[HSE06+D3] C2H4As4O4 (space group P2_1/m, No. 11): average volume per atom = 13.3 A^3/atom
[vdW-DF-cx] tetragonal SiS2 (space group I-42d): average volume per atom = 21.4 A^3/atom [observed: volume = 21.34 Å³/atom (diffraction)]
[DFT (r2SCAN)] V4CrRh (space group P6_3/mmc, No. 194): average volume per atom = 13.2 A^3/atom
[r²SCAN+U] CoGaGeO5 (space group Pnma): average volume per atom = 11.1 A^3/atom
[r²SCAN+U] Cr2O(PO4) (space group C2/c, No. 15): average volume per atom = 11.2 A^3/atom
[r²SCAN+rVV10] V2O5 (space group Pnma, No. 62): average volume per atom = 12.4 A^3/atom [observed: V2O5 (Pmmn): volume = 12.91 Å³/atom (diffraction)]
[r²SCAN+rVV10] AgRuPO5 (space group I4/mmm, No. 139): average volume per atom = 10.9 A^3/atom
[r²SCAN+rVV10] RhSbTeO6 (space group Cc, No. 9): average volume per atom = 11.8 A^3/atom
[DFT (r2SCAN)] ScTiNbO6 (space group Pmmn, No. 59), spin-restricted: average volume per atom = 11.4 A^3/atom
[DFT (r2SCAN)] MgNiAl5 (space group I4/mmm, No. 139): average volume per atom = 16.2 A^3/atom
[DFT (r2SCAN)] Ba3ZnTiN4 (space group P-1, No. 2), spin-restricted: average volume per atom = 20.6 A^3/atom
[r²SCAN+U] NiCr2ZrO6 (space group Pc, No. 7): average volume per atom = 10.1 A^3/atom
[DFT (r2SCAN)] Ti3Mn3GeSi2 (space group Pnma): average volume per atom = 14.5 A^3/atom
[DFT (r2SCAN)] YIn3O6 (space group P2_1/m, No. 11): average volume per atom = 12.4 A^3/atom
[r²SCAN+U] CsSrFe3O6 (space group P2_1, No. 4): average volume per atom = 18.0 A^3/atom
[hybrid DFT (HSE06)] La2CuTiO6 (space group Pca2_1, No. 29): average volume per atom = 12.9 A^3/atom
[DFT (r2SCAN)] CoTi2WN5 (space group P-1, No. 2): average volume per atom = 10.5 A^3/atom
[DFT (r2SCAN)] MgWRh2 (space group P4/mmm, No. 123): average volume per atom = 14.8 A^3/atom
[r²SCAN+rVV10] In2CrTe6 (space group P-1, No. 2): average volume per atom = 32.5 A^3/atom
[DFT (r2SCAN)] B2S3 (space group Cm, No. 8): average volume per atom = 25.7 A^3/atom [observed: B2S3 (P21/c): volume = 20.04 Å³/atom (diffraction)]
[r²SCAN+U] Ba2NiPdO5 (space group C2/m, No. 12): average volume per atom = 15.8 A^3/atom
[DFT (r2SCAN)] Y2FeSn4 (space group Amm2, No. 38): average volume per atom = 24.4 A^3/atom
[DFT (r2SCAN)] SrIn2ZrN4 (space group R3m, No. 160): average volume per atom = 15.1 A^3/atom
[DFT (r2SCAN)] Be4Al7BO16 (space group P1): average volume per atom = 7.9 A^3/atom
[DFT (r2SCAN)] Ti3Mn3C (space group Fd-3m): average volume per atom = 13.5 A^3/atom
[DFT (r2SCAN)] CsMnIrH6 (space group P2_1/c, No. 14): average volume per atom = 14.4 A^3/atom
[DFT (r2SCAN)] WMnCo2 (space group Fm-3m, No. 225): average volume per atom = 12.7 A^3/atom
[r²SCAN+rVV10] In2TeS5 (space group P-1, No. 2): average volume per atom = 24.2 A^3/atom
[r²SCAN+rVV10] Ni2Se3 (space group P6_3/mmc, No. 194): average volume per atom = 16.9 A^3/atom
[r²SCAN+rVV10] LuY5Cu6Ge6 (space group R3, No. 146), spin-restricted: average volume per atom = 18.5 A^3/atom
[DFT (r2SCAN)] Sc2CrMoN5 (space group P6_3/mmc, No. 194): average volume per atom = 10.8 A^3/atom
[DFT (r2SCAN)] ZrFe5Ge (space group Pmma, No. 51): average volume per atom = 13.9 A^3/atom